We ran MACE-MPA-0+D3(BJ) (machine-learned potential) on orthorhombic ZnAgAsO4 in Cmcm and found that its volume is 12.5 Å³/atom.

When chalcopyrite CuInS2 in I-42d (-1% biaxial strain parallel to (100)) is calculated with HSE06, the volume is 21.4 Å³/atom. In the lab, unstrained CuInS2 (I-42d) shows a volume of 21.04 Å³/atom (diffraction).

When YAlIn2F8 in P-1 is calculated with PBEsol (remark: doubtful), the mean electron effective mass is 1.01 m_e.

When cubic CaYCuZn in F-43m is calculated with PBEsol+SOC, the volume is 21.4 Å³/atom.

When rhombohedral TiV2TaC4 in R3m is calculated with PET-OMat-S (machine-learned potential), the bulk modulus is 275 GPa.

We ran PBEsol on Ca3AlO in Pm-3m (+1% uniaxial strain along [110], other dimensions held) and found that its lowest optical phonon at the zone centre (negative if imaginary) is 145.9 cm⁻¹.

We ran PBEsol on tetragonal YAlO2S in P4mm and found that its elastic constant C33 is 177.3 GPa, its elastic constant C44 is 47.82 GPa, its Poisson's ratio (Hill average) is 0.269, its longitudinal speed of sound in a polycrystal is 7.229 km/s, its transverse speed of sound in a polycrystal is 4.065 km/s and its elastic Debye temperature is 553.6 K.

When Cu5Sn in F-43m is calculated with WC, the density of states within about 0.2 eV of the Fermi level is 0.412 states/eV per atom.

When trigonal KLaSe2 in P-3m1 is calculated with HSE06, the computed smallest direct gap is 3.494 eV.

We ran PBEsol on hexagonal Pd3Ir3GeSi2 in P-6 (remark: without LO-TO splitting) and found that its highest zone-center phonon frequency is 396 cm-1.

When trigonal ordered Ga2.5In1.5N3As in P3m1 is calculated with HSEsol, the computed band gap is 0.00 eV.

We ran LDA on cubic Ca4PoTe3 in Pm-3m and found that its longitudinal speed of sound in a polycrystal is 3.999 km/s, its transverse speed of sound in a polycrystal is 2.364 km/s and its elastic Debye temperature is 248.8 K.

When cubic Cu3AsSe4 in P-43m (at 0.5 GPa) is calculated with SevenNet-0 (machine-learned potential) (remark: without LO-TO splitting), the highest zone-center phonon frequency is 181 cm-1.

When rhombohedral ordered MoS0.5SeTe0.5 in R3m (+1.2% biaxial strain parallel to (0001)) is calculated with LC-ωPBE, the computed band gap is 3.87 eV.

We ran PBEsol on rhombohedral Pb3Si2 in R-3m (in the Sn3Si2 lattice) and found that its density of states within about 0.2 eV of the Fermi level is 0.138 states/eV per atom.

When hexagonal TiNiGe in P-62m is calculated with r2SCAN+rVV10, the formation energy is -0.69 eV/atom.